First-principles data

Crystal	Symmetry	Method	Volume [Å³ per atom]	measured
cubic La₂AgAl	No. 225	r²SCAN	28	-
triclinic FeZrF₆	No. 2	r2SCAN+U	15	-
L12 NbAl₃	-	r²SCAN	16	-
tetragonal RbZnIn₂P₃	No. 131	r²SCAN	26	-
hexagonal Lu₆MnSb₂	No. 189	r²SCAN	26	-
witherite (BaCO₃)	-	PBE0	15	volume 15.19 Å³/atom (diffraction)
orthorhombic InBr	No. 62	GGA-PBE	34	InBr (Cmcm): volume 32.67 Å³/atom (diffraction)
cubic Tl₂PtF₆	No. 225	r²SCAN	17	-
hexagonal KPt₂Cu₃	No. 191	r²SCAN	17	-
monoclinic BaUTiO₆	No. 14	r2SCAN+U	15	volume 15.32 Å³/atom (diffraction)
trigonal MnS	No. 156	r²SCAN	21	MnS (F-43m): volume 21.95 Å³/atom (diffraction)
Sr3PCl3	Pm-3m	r²SCAN	31	-
rhombohedral InAlSe₃	No. 160	r²SCAN	26	-
rhombohedral CaCdO₂	No. 166	r2SCANh	13	-
tetragonal ordered Hg₀.₅Zn₀.₅Te	No. 115	r²SCAN	32	-
KTa(PO4)2	C2/m	r²SCAN	15	-
La4Co3TiO12	P-1	r2SCAN+U	12	-
triclinic Al(OH)F₂	No. 1	r²SCAN	9	-
FeBrCl	P63mc	r2SCAN+rVV10	23	-
La2PtN2	I4/mmm	r²SCAN	18	-
Ba4Ca5P6	P31m	r2SCAN+rVV10	32	-
rhombohedral TlLuS₂	No. 166	GGA-PBE	26	-
cubic Ac₂AgCd	No. 225	r²SCAN	32	-
Cu2HfGa	Fm-3m	r²SCAN	14	-